Calculated properties

Sn2In2Te3 (#166)
functional: vdW-DF-cx
atomic volume: 31 Å³ per atom

CoBa2B6O12 (#148)
functional: r2SCAN+U
atomic volume: 11 Å³ per atom
experiment: volume = 11.51 Å³/atom (diffraction)